Within MACE-MPA-0 (machine-learned potential), niningerite (MgS) is found to have a longitudinal sound velocity v_l (polycrystalline) of 7.292 km s⁻¹, a speed of sound (shear waves, polycrystal) of 4.321 km s⁻¹ and an elastic Debye temperature θ_D of 546.4 K.
Within MS2, TiTaSi4 (space group Amm2) (remark: doubtful: it includes the strain energy of another functional's geometry) is found to have a formation enthalpy of -0.3 eV per atom.
Within DFT (PBEsol), La2LuScO6 (space group P-6m2) (lattice fixed to that of Y2LuScO6) is found to have a reciprocal of the direction-averaged inverse hole effective mass of 2.179 m0.
Within PET-OMat-S (machine-learned potential), Ta2CrMoP4 (space group P3m1) is found to have a formation enthalpy of -0.7 eV per atom.
Within WC, alpha-MnTe (space group P63/mmc) (biaxially strained by +0.8% in the (0001) plane) is found to have a ⟨v_F⟩ of 2.670 10⁵ m/s and a maximum atom-resolved spin moment of 4.083 μ_B. When unstrained MnTe (P63/mmc) is measured, the ordered moment is 4.35 μB (single crystal, for Mn, single-crystal neutron diffraction at 90 K).
Cr3Fe3Sn2 (space group Amm2) was studied in DFT (PBEsol), where its formation enthalpy equals 0.2 eV per atom.
OsPBi (space group Pmn21) was studied in r2SCAN+D3(BJ)+SOC (remark: doubtful: it includes the strain energy of another functional's geometry), where its formation enthalpy equals 0.0 eV per atom.
Within r2SCAN+rVV10+SOC, InGaP2 (space group P-4m2) (lattice fixed to that of InGaAs2) (remark: without LO-TO splitting) is found to have an ω_max(Γ) of 306 cm⁻¹. In experiments on unstrained InGaP2 (alloy, F-43m), the highest zone-centre phonon is 372 cm⁻¹ (infrared transmission).
Within DFT (PBE), LaNdBi2 (space group R-3m) (biaxially strained by +3% in the (0001) plane) is found to have an average volume per atom of 37 Å^3/atom.
Au3AgSn4 (space group R3) was studied in PET-OMAD-S (machine-learned potential), where its C44 equals 21.15 GPa, its Poisson's ratio (Voigt–Reuss–Hill average) equals 0.385, its longitudinal sound velocity v_l (polycrystalline) equals 3.057 km s⁻¹, its speed of sound (shear waves, polycrystal) equals 1.324 km s⁻¹ and its elastic Debye temperature θ_D equals 161.1 K.
Within PET-OMAD-S (machine-learned potential), HfZr2TiO8 (space group P2) (at 6 GPa) is found to have an average volume per atom of 13 Å^3/atom.
CoFe2 (space group Fmmm) ((001) in-plane biaxial strain of -3%, no out-of-plane cell relaxation) was studied in DFT (PBEsol), where its DOS near E_F (about ±0.2 eV) equals 0.814 states/eV per atom, its ⟨v_F⟩ equals 3.534 10⁵ m/s, its DOS spin polarization near E_F equals -29.03 % and its maximum atom-resolved spin moment equals 2.426 μ_B.
Within DFT (PBEsol), CdZnS2 (space group P63mc) (+1% biaxial strain in the (10-10) plane) is found to have a lowest optical phonon frequency at Γ (imaginary shown as negative) of 33.29 cm⁻¹.
Within r2SCAN+rVV10, CdIn2SiO4 (space group P-3m1) (remark: doubtful) is found to have a density of states at the Fermi energy of 0.200 states/eV per atom.
Within PET-OMAD-S (machine-learned potential), Ag3Al5 (space group P4/mmm) (+1% biaxial strain in the (001) plane) is found to have an average volume per atom of 16 Å^3/atom.
Within HSE06@PBE, α-BeCl2 is found to have a computed band-gap energy of 7.9 eV.
BeGa (space group P-6m2) (at 8 GPa) was studied in r2SCAN+D3(BJ), where its computed band-gap energy equals 0.0 eV.
Within DFT (PBE), a sheet of GeBiSbTe4 (+3% uniaxial strain along a shortest lattice vector) is found to have a ⟨d_NN⟩ of 3.019 angstrom, a distance between the outermost atomic planes of 10.85 angstrom, a smallest first-neighbour distance of bismuth of 3.055 angstrom, a distance from Bi to its farthest first-shell neighbor of 3.295 angstrom and an in-plane transverse strain of -0.649 %.
TaWTiN3 (space group P-62c) was studied in DFT (PBE) (remark: doubtful: it includes the strain energy of another functional's geometry), where its energy difference ΔE with respect to the P-6 ordered configuration equals -11.19 meV atom⁻¹.
Within PET-OMat-S+D3(BJ) (machine-learned potential), AlB5N6 (space group P-6m2) is found to have a formation enthalpy of -0.8 eV per atom.
CsCu2Cl3 (space group Cmcm) was studied in PET-OMat-S (machine-learned potential), where its average volume per atom equals 28 Å^3/atom. As measured, it has a volume of 26.35 Å³/atom (diffraction).
GaPO4 (space group C2221) (-0.8% uniaxial strain along [010]) was studied in SevenNet-0 (machine-learned potential), where its energy relative to the unstrained structure equals 0.109 meV atom⁻¹ and its longitudinal stress in uniaxial tension (+) or compression (−) equals -0.296 GPa.
Within PBE+D3(BJ), Al2PAs (space group R3m) (biaxially strained by -2.4% in the (11-20) plane) is found to have an average volume per atom of 21 Å^3/atom.
SrPbTi2O6 (space group P4/mmm) was studied in r2SCAN meta-GGA, where its cell length a equals 3.920 angstrom, its unit-cell edge length c equals 7.847 angstrom, its density equals 6.701 g/cc, its ⟨d_NN⟩ equals 2.118 angstrom, its smallest first-neighbour distance of strontium equals 2.746 angstrom and its distance from Sr to its farthest first-shell neighbor equals 2.772 angstrom.